We ran r²SCAN+U on ZrMnO3 [No. 148] and found that its modulus of elasticity in shear is 56 GPa and its Young's modulus is 150 GPa.
We ran r²SCAN+rVV10 on MgBaAsF [No. 186] and found that its modulus of elasticity in shear is 32 GPa and its Young's modulus is 80 GPa.
We ran DFT (r2SCAN) on GaMn2Ge [No. 107] and found that its modulus of elasticity in shear is 58 GPa and its Young's modulus is 132 GPa.
We ran r²SCAN+rVV10 on ScZr2N3I2 [R3m] and found that its modulus of elasticity in shear is 29 GPa and its Young's modulus is 76 GPa.
We ran DFT (r2SCAN) on AgGaGe2As4 [I-4] and found that its modulus of elasticity in shear is 35 GPa and its Young's modulus is 90 GPa.
We ran DFT (r2SCAN) on Fe5VSc3 [No. 166] and found that its modulus of elasticity in shear is 64 GPa and its Young's modulus is 161 GPa.
We ran r²SCAN+rVV10 on Re(NH3)2O(OH)2·2H2O [No. 2] and found that its modulus of elasticity in shear is 16 GPa and its Young's modulus is 42 GPa.
We ran DFT (r2SCAN) on D88 Ti5Si3 and found that its modulus of elasticity in shear is 103 GPa and its Young's modulus is 250 GPa. When Ti5Si3 (P63/mcm) is measured, the shear modulus is 96 GPa (single crystal, Hill average of elastic constants measured by resonance) and the Young's modulus is 268 GPa (nanoindentation).
We ran DFT (r2SCAN) on Cr3Zn [Pm-3n] and found that its modulus of elasticity in shear is 70 GPa and its Young's modulus is 168 GPa.
When V5MnNi2 [P-4m2] is calculated with DFT (r2SCAN), the modulus of elasticity in shear is 106 GPa and the Young's modulus is 267 GPa.
We ran DFT (r2SCAN) on TiBO3 [No. 15] and found that its modulus of elasticity in shear is 76 GPa and its Young's modulus is 201 GPa.
When ZrCo2O4 [No. 88] is calculated with DFT (r2SCAN), the modulus of elasticity in shear is 73 GPa and the Young's modulus is 196 GPa.
We ran DFT (r2SCAN) on RbKZrCl3F3 [P-3] and found that its modulus of elasticity in shear is 7 GPa and its Young's modulus is 17 GPa.
When Ga2V3N [No. 213] is calculated with DFT (r2SCAN), the modulus of elasticity in shear is 122 GPa and the Young's modulus is 309 GPa.
We ran r²SCAN+U on CrMn6O7 [No. 131] and found that its modulus of elasticity in shear is 27 GPa and its Young's modulus is 76 GPa.
When Ru3B4 [No. 194] is calculated with DFT (r2SCAN), the modulus of elasticity in shear is 188 GPa and the Young's modulus is 471 GPa.
We ran r²SCAN+U on Tc3InCu3YO12 [No. 148] and found that its modulus of elasticity in shear is 90 GPa and its Young's modulus is 236 GPa.
We ran DFT (r2SCAN) on ScZrFe4 [F-43m] and found that its modulus of elasticity in shear is 81 GPa and its Young's modulus is 201 GPa.
When NiCrGdSmSi4 [No. 59] is calculated with DFT (r2SCAN), the modulus of elasticity in shear is 72 GPa and the Young's modulus is 178 GPa.
When V4Ga2S7 [No. 12] is calculated with DFT (r2SCAN), the modulus of elasticity in shear is 22 GPa and the Young's modulus is 56 GPa.
When SnFe2VTaSb [No. 115] is calculated with DFT (r2SCAN), the modulus of elasticity in shear is 63 GPa and the Young's modulus is 160 GPa.
We ran r²SCAN+U on Li3Ni2Fe3O8 [P4332] and found that its modulus of elasticity in shear is 93 GPa and its Young's modulus is 233 GPa.
When Be2Co3V [No. 51] is calculated with DFT (r2SCAN), the modulus of elasticity in shear is 129 GPa and the Young's modulus is 318 GPa.
When MnO [P63/mmc] is calculated with r²SCAN+U, the modulus of elasticity in shear is 32 GPa and the Young's modulus is 89 GPa. Experimentally, MnO (cubic, Fm-3m) has a shear modulus of 66 GPa (polycrystal, 293 K, isotropic average from single-crystal data) and a Young's modulus of 173 GPa (polycrystal, 293 K).